{"formula": "MnFePtNi9 intermetallic", "sg": "P4mm, #99", "case": "+1% equibiaxial strain in (110)", "xc": "DFT (PBE)", "strain perpendicular to the (110) plane [%]": -0.637}
{"formula": "Cu2MnSn intermetallic", "sg": "Cmcm, #63", "case": "-2.25% equibiaxial strain in (100)", "expt.": "unstrained Cu2MnSn (Heusler, Fm-3m): ordered moment 4.1 μB (for Mn)", "xc": "SCAN", "average DOS within approximately ±0.2 eV of the Fermi level [states/eV per atom]": 0.397, "spin polarization P close to the Fermi level [%]": -33.78, "max. atomic spin moment ms [μ_B]": 3.884}
{"formula": "Hg2PBr", "sg": "R3m, #160", "case": "(0001)-plane biaxial strain: +3%, cell clamped out of plane", "xc": "DFT-LDA", "average DOS within approximately ±0.2 eV of the Fermi level [states/eV per atom]": 0.103, "strain energy [meV atom⁻¹]": 19.42, "mean in-plane normal stress in the tension-positive convention [GPa]": 3.466}
{"formula": "tin platinum selenide SnPtSe4", "case": "ultrathin sheet, uniaxially strained in-plane by +2.4%, normal to a shortest lattice vector, remaining dimensions unchanged", "xc": "r2SCAN meta-GGA", "calculated E_gap [eV]": 1.10}
{"formula": "hcp Y", "sg": "P63/mmc", "xc": "DFT (PBE)", "remark": "without LO-TO splitting", "highest Γ-point phonon frequency [cm⁻¹]": 148}
{"formula": "gallium aluminum arsenide Ga2AlAs3", "sg": "I-4m2, #119", "xc": "PET-MAD-S 1.6 (machine-learned potential)", "volume [Å³ per atom]": 22.9}
{"formula": "B2NP", "sg": "R3m, #160", "case": "+2% equibiaxial strain in (0001)", "xc": "DFT-LDA", "a [Å]": 2.933, "c-axis length [Å]": 14.27, "volumetric mass density [g/cm³]": 3.121, "average nearest-neighbor distance ⟨dNN⟩ [Å]": 1.687, "minimum distance from P to its nearest neighbors [Å]": 1.857, "maximum first-shell bond length around phosphorus [Å]": 1.944}
{"formula": "ordered In0.5Al0.5N", "sg": "P3m1, #156", "case": "+1% equibiaxial strain in (0001)", "xc": "DFT (PBEsol)", "volume [Å³ per atom]": 13.1}
{"formula": "alpha-Bi2Mg3", "sg": "P-3m1, #164", "expt.": "formation enthalpy -132 kJ/mol (298 K, Knudsen effusion mass spectrometry)", "xc": "vdW-DF-C09", "formation energy from the elements [eV atom⁻¹]": -0.24}
{"formula": "aluminum nitride AlN", "case": "in the unit cell of GaN", "expt.": "unstrained AlN (P63mc): electronic permittivity 4.6; unstrained AlN (wurtzite, P63mc): refractive index 2.2 (300 K)", "xc": "DFT (PBE)", "minimum optical phonon frequency ω_min at the Γ point (imaginary modes negative) [cm⁻¹]": 233.7, "ε∞ (isotropic average)": 4.796, "zero-frequency electronic refractive index (directional average)": 2.190, "birefringence (ne − no)": 0.059}
{"formula": "Sn2Ca2O5Te", "sg": "I422, #97", "case": "P = 2 GPa", "xc": "MACE-MPA-0 (machine-learned potential)", "volume [Å³ per atom]": 15.9}
{"formula": "bismuth vanadium selenide BiVSe4", "sg": "Cmmm, #65", "xc": "DFT (PBE)", "remark": "doubtful: it includes the strain energy of another functional's geometry", "formation energy from the elements [eV atom⁻¹]": -0.22}
{"formula": "zirconium tungsten nitride ZrW5N6", "sg": "P-31m, #162", "case": "+1% uniaxial strain parallel to [1-100]", "xc": "PET-OMAD-S (machine-learned potential)", "volume [Å³ per atom]": 10.3}
{"formula": "GeHfO4", "sg": "P-6m2", "expt.": "GeHfO4 (I41/a): volume 10.34 Å³/atom (diffraction)", "xc": "DFT (PBEsol)", "remark": "doubtful", "volume [Å³ per atom]": 25.7}
{"formula": "Bi2InSbS6", "case": "sheet", "xc": "DFT (PBEsol)", "average electron effective mass [mₑ]": 0.20}
{"formula": "sodium gallium hydride NaGaH4", "sg": "P4_2/nmc, #137", "xc": "DFT (PBEsol)", "average electron effective mass [mₑ]": 0.42}
{"formula": "PbSb2O6", "sg": "P-31m, #162", "case": "+1% equibiaxial strain in (11-20)", "xc": "DFT (PBE)", "strain energy [meV atom⁻¹]": 1.209, "mean in-plane normal stress in the tension-positive convention [GPa]": 1.427}
{"formula": "NbSSe", "case": "ultrathin sheet", "xc": "DFT (PBEsol)", "remark": "doubtful", "E_vac − EF [eV]": 5.85}
{"formula": "Ge2V2Te5", "sg": "P3m1", "xc": "r²SCAN+rVV10", "remark": "doubtful: it includes the strain energy of another functional's geometry", "relative energy vs. the P-3m1 ordering with 29% heteroatomic pairs [meV atom⁻¹]": -33.33}
{"formula": "palladium bismuth selenide Pd3Bi2Se2", "sg": "R-3m, #166", "xc": "SevenNet-l3i5 (machine-learned potential)", "remark": "without LO-TO splitting", "highest Γ-point phonon frequency [cm⁻¹]": 210}
{"formula": "ordered SnS0.2Se0.8", "sg": "R-3m, #166", "case": "-1% equibiaxial strain in (0001)", "xc": "DFT (PBEsol)", "strain energy [meV atom⁻¹]": 1.348, "mean in-plane normal stress in the tension-positive convention [GPa]": -0.809}
{"formula": "Al4As3Sb", "sg": "P3m1", "xc": "PBE+D3", "volume [Å³ per atom]": 24.8}
{"formula": "ordered SrHf0.5Zr0.5N2", "sg": "C2/m, #12", "case": "+1.5% uniaxial strain parallel to [100]", "xc": "GLLB-SC", "calculated lowest direct bandgap [eV]": 2.028}
{"formula": "PbSiCTe", "sg": "R3m, #160", "case": "P = 3 GPa", "xc": "HSE06+SOC", "calculated E_gap [eV]": 0.21}